DFT results

| compound | symmetry | experiment | functional | average volume per atom [Å^3/atom] |
|---|---|---|---|---|
| rutile NiF2 | P42/mnm | volume = 11.11 Å³/atom (diffraction) | r2SCAN meta-GGA | 11.1 |